First-principles data

compound, space group, system, theory, remark, highest-frequency Γ mode without LO–TO splitting [cm-1], experimental value
alpha-quartz SiO₂, "P3₂21, No. 154", under an applied pressure of 4.5 GPa, LDA, without LO-TO splitting, 1132, "SiO2 (P3221) at ambient pressure: highest zone-centre phonon 1157 cm⁻¹ (1.5 K, infrared reflectivity fit)"